Simulation summary

Crystal  Symmetry  Method  Remark  Result  measured
TmCrO3  Pnma  r²SCAN  4f levels left out  computed Eg 2.57 eV  band gap 3.29 eV (powder, UV-Vis diffuse reflectance)
rhombohedral TaMo₂C₂  R-3m  r²SCAN  -  volume per atom 11.9 Å3/atom  -
tetragonal ordered Hf₀.₈Ti₀.₂C  I4/m  linear response in r2SCAN  -  dimensionless e-ph coupling constant 0.22  -
trigonal Bi₂Ge₂Se₅  P-3m1  HSEsol  -  enthalpy of formation -0.29 eV per atom  -
antiperovskite Mg3AsN  Pm-3m  r²SCAN  -  enthalpy of formation -0.89 eV per atom  -
tetragonal Tc₃Al₂  P4/nmm  r²SCAN  -  electrical resistivity of a square nanowire 8 nm wide at 300 K (r2SCAN, with any SOC correction) 28.0 μΩ cm; τ_Drude (300 K, r2SCAN, SOC-corrected where applicable) 16.9 fs; phonon contribution to the resistivity at 77 K from Ziman's formula with the r2SCAN functional and any spin-orbit coupling (SOC) correction 2.41 μΩ cm; r2SCAN plasma frequency 3.61 eV; relative increase in electron-phonon resistivity with temperature at 300 K in r²SCAN (spin-orbit correction included, if any) 0.388 % per K; resistivity along the most resistive direction divided by that along the least resistive (r²SCAN, any spin-orbit correction included) 8.09  -
orthorhombic GaO  Imm2  r2SCANh  -  volume per atom 15.2 Å3/atom  -
PbY2Si2Se8  Cc  HSE06  -  computed direct band gap 2.66 eV; bandgap calculated with spin–orbit coupling (SOC) 2.16 eV  -